## monoclinic tungsten zirconium sulfide (WZrS$_{4}$) (C2/m, no. 12), at 3 GPa
PBE+D3(BJ) results
volume: 18.2 Å³/atom

## orthorhombic Mo-Pt-Ni-Al compound MoPtNiAl$_{3}$ (Amm2, no. 38), under uniaxial strain of -1.2% in the [100] direction
r²SCAN results
volume: 13.8 Å³/atom

## monoclinic Mn-Fe-Ni compound Mn$_{2}$Fe$_{3}$Ni$_{5}$ (P2/m, no. 10)
MACE-MPA-0 (machine-learned potential) results
volume: 11.6 Å³/atom

## rhombohedral manganese nickel palladium antimonide (Mn$_{2}$NiPdSb$_{2}$) (R3m, no. 160)
PET-OMat-S (machine-learned potential) results
volume: 18.7 Å³/atom

## EuMg2Bi2 (P-3m1)
PBEsol results
volume: 30.1 Å³/atom
observed: volume 30.90 Å³/atom (173 K, diffraction)

## Ni2Cu3 (C2/m), +1.5% biaxial strain in the (100) plane
PBEsol results
volume: 11.1 Å³/atom

## hexagonal manganese molybdenum nitride (MnMoN$_{2}$) (P$\bar{6}$m2, no. 187), at 9 GPa
SevenNet-l3i5 (machine-learned potential) results
volume: 9.2 Å³/atom

## rhombohedral zinc gallium indium oxide (Zn$_{2}$GaIn$_{3}$O$_{8}$) (R$\bar{3}$m, no. 166), +2.4% biaxial strain parallel to (0001)
r²SCAN results
volume: 12.5 Å³/atom

## monoclinic iron niobium sulfide (FeNbS$_{4}$) (P2/m, no. 10), at 3 GPa
rev-vdW-DF2 results
volume: 16.4 Å³/atom

## orthorhombic MoP4Ta2W (Pmm2)
r²SCAN results
volume: 15.1 Å³/atom

## hexagonal Ru-Cu compound Ru$_{3}$Cu (P$\bar{6}$m2, no. 187)
PBEsol results
volume: 13.1 Å³/atom

## hexagonal WSi$_{2}$ (P6$_{2}$22, no. 180)
PET-OMAD-S (machine-learned potential) results
volume: 13.3 Å³/atom
observed: WSi2 (I4/mmm): volume 13.48 Å³/atom (diffraction)

## trigonal In4 S1 Se1 Te2 (P3m1, no. 156), -3% biaxial strain parallel to (0001)
r²SCAN+D3(BJ) results
volume: 30.6 Å³/atom

## tetragonal lead titanium oxide (PbTiO$_{3}$) (P4mm, no. 99), +1.2% biaxial strain parallel to (001)
vdW-DF-C09 results
volume: 12.4 Å³/atom
observed: unstrained PbTiO3 (P4mm): volume 12.63 Å³/atom (diffraction)

## orthorhombic Ge3 Hf1 O8 (Amm2, no. 38)
PBEsol results
volume: 10.4 Å³/atom

## ZrTa6C7 (R-3m), at 8 GPa
PBEsol results
volume: 10.9 Å³/atom